Simulation summary

compound	space group	case	functional	result	experimental value
lead molybdenum sulfide Chevrel phase	-	compare: mixture	GGA-PBEsol	V<sub>PBEsol</sub> 18.17 Å³/atom; E<sub>form</sub> at the PBEsol level -0.755 eV per atom; maximum atomic moment m<sub>max</sub> at the PBEsol level 0.00 μ_B	volume 18.63 Å³/atom (diffraction)
lead manganite	R-3m, no. 166	compare: structure	GGA-PBEsol	V<sub>PBEsol</sub> 13.09 Å³/atom; E<sub>form</sub> at the PBEsol level -1.491 eV per atom; maximum atomic moment m<sub>max</sub> at the PBEsol level 2.33 μ_B	-
BeOs<sub>3</sub>Hf<sub>3</sub>Si<sub>2</sub>	P-62m, no. 189	compare: mixture	GGA-PBEsol	V<sub>PBEsol</sub> 14.66 Å³/atom; E<sub>form</sub> at the PBEsol level -0.819 eV per atom	-
Cs3Ag2O4	Cmcm	compare: mixture	GGA-PBEsol	V<sub>PBEsol</sub> 22.23 Å³/atom; E<sub>form</sub> at the PBEsol level -0.836 eV per atom; maximum atomic moment m<sub>max</sub> at the PBEsol level 0.32 μ_B	-